Within DFT-PBEsol, Ni3W (Pm-3m) is found to have a bulk modulus B_0 of 263 GPa. Within BEEF-vdW, AuGaSe2 (P-4m2) is found to have a heat of formation of -0.29 eV per atom. Ti2GeN (R-3m) was studied in SevenNet-0 (machine-learned potential), where its heat of formation equals -1.26 eV per atom. VTiC (Pmn21) was studied in DFT-HSE06, where its electronic DOS in a window of about ±0.2 eV centered on the Fermi energy equals 0.338 states/eV per atom. NaCs2AsF6 (Fm-3m) was studied in DD-RSH-CAM, where its calculated band gap equals 8.40 eV. Within DFT-HSE06, InTl3K2I6 (C2) is found to have a bulk modulus B_0 of 13 GPa. Within BEEF-vdW, Ta6C5 (C2/m) is found to have an average volume per atom of 12.1 Å³/atom. Sc3SiTeSe (Imm2) was studied in HISS, where its electronic DOS in a window of about ±0.4 eV centered on the Fermi energy equals 0.290 states/eV per atom and its mixing energy relative to Sc3SiSe2 and Sc3SiTe2 in the Immm structure equals 22.72 meV per atom. Within DFT-PBEsol, Zn2Mg3Cu (Amm2) (cell parameters taken from AgMg3Zn2) (remark: without LO-TO splitting) is found to have a top zone-centre optical mode of 301 cm^-1. When AgAlSe2 (I-42d) is measured, the band gap is 2.55 eV (chalcopyrite). Within HISS+SOC, chalcopyrite AgAlSe2 (I-42d) is found to have a calculated band gap of 2.73 eV. As measured, Li2O (Fm-3m) has an electronic permittivity of 2.68 (infrared reflectivity). As measured, Li2O (antifluorite (C1), Fm-3m) has a refractive index of 1.644 (at 589 nm). Li2O (P42/mnm) was studied in DFT-PBEsol, where its frequency of the lowest Γ-point optical mode (negative values denote imaginary frequencies) equals 148.8 cm^-1, its mean electronic dielectric constant ε_∞ equals 3.069, its direction-averaged n(0) equals 1.752 and its birefringence (n_e − n_o) equals -0.143. Within optB88-vdW, ordered In0.2Ga0.4Al0.4As (I-4m2) is found to have an electron effective mass of 0.04 m_e. BaAuSi2Ge (I4mm) was studied in SevenNet-0 (machine-learned potential) (remark: without LO-TO splitting), where its top zone-centre optical mode equals 254 cm^-1. BaIr2Co (R3m) was studied in MACE-MPA-0 (machine-learned potential), where its frequency of the lowest Γ-point optical mode (negative values denote imaginary frequencies) equals 42.44 cm^-1. Within AM05, CdZnSi2Sb2P2 (C2) is found to have an electron effective mass of 0.12 m_e. Within evGW@r2SCAN, Al2MgGeN4 (I-42m) is found to have a calculated band gap of 5.25 eV. V2Cu2MgBaO8 (P-3) was studied in DFT-PBEsol, where its calculated band gap equals 1.88 eV. Within mBEEF, VTa2C3 (P-3m1) is found to have a heat of formation of -0.52 eV per atom. Within PET-OMat-S (machine-learned potential), Mn2NiPt9 (P-3m1) (+1.6% biaxial strain in the (0001) plane) is found to have a total energy per atom referenced to zero strain of 7.378 meV per atom and an average of the two in-plane principal stresses (tension taken as positive) of 4.841 GPa. FeAu2Rh (I-4m2) (at 4 GPa) was studied in DFT-HSE06, where its electronic DOS in a window of about ±0.2 eV centered on the Fermi energy equals 0.321 states/eV per atom, its spin polarisation of the electronic states near the Fermi level equals -36.10 % and its largest single-site spin moment (m_max) equals 3.699 μB. TeSe2 (C2) (-3% [010] uniaxial strain, lateral dimensions fixed) was studied in HSE06+D3, where its calculated band gap equals 1.55 eV. GaPtCa2N (P4/mmm) was studied in PET-OMat-S (machine-learned potential), where its heat of formation equals -0.56 eV per atom. Within HSEsol, SnCuLaS3 (P21/m) is found to have a calculated band gap of 1.89 eV. TaSnSe2 (P-6m2) (-2.25% uniaxial strain along [1-100]) was studied in MACE-MPA-0 (machine-learned potential) (remark: without LO-TO splitting), where its top zone-centre optical mode equals 255 cm^-1.